Computed values

Task: estimate the r²SCAN+rVV10 result for tetragonal K4Ba2Bi2O [I4/mmm, No. 139].
Answer: lowest zone-centre optical mode frequency 39 cm⁻¹, max. Gamma-point phonon frequency (incl. LO/TO splitting) 319 cm⁻¹ and mean polar phonon frequency 43 cm⁻¹

Task: estimate the r²SCAN+rVV10 result for rhombohedral CsCuF6 [R-3, No. 148].
Answer: atomic volume 16 Å³/atom

Task: estimate the GGA-PBEsol result for monoclinic TeO2 (tellurium(IV) oxide) [P21/c, No. 14].
Answer: atomic volume 15 Å³/atom
In experiments on TeO2 (P41212), the volume is 14.66 Å³/atom (diffraction).

Q: What does r²SCAN+rVV10 give for Chevrel-phase Mo3Te4?
A: The atomic volume is 26 Å³/atom.
As measured, Mo3Te4 (R-3) has a volume of 24.94 Å³/atom (293 K, diffraction).